* Mn4CuTe8 (space group F-43m): r2SCAN density 6.233 g/cm^3, mean distance to the closest neighbouring atom 2.650 Å, a-axis lattice constant 11.16 Å, average nearest-neighbor distance at the 6-coordinate Mn site 2.745 Å
* 1T-titanium diselenide, 4 GPa, 1T-type octahedral starting geometry: GFN1-xTB (tight binding) average volume per atom 18.3 Å³ per atom [expt.: TiSe2 (P-3m1) at ambient pressure: volume = 21.80 Å³/atom (diffraction)]
* HfPdSi (space group Pnma), -1.5% biaxial strain in the (001) plane: r2SCAN average volume per atom 15.7 Å³ per atom [expt.: unstrained HfPdSi (Pnma): volume = 16.05 Å³/atom (diffraction)]
* La3Pd4Cu4 (space group Immm): r2SCAN first-shell La bond distance (max.) 3.188 Å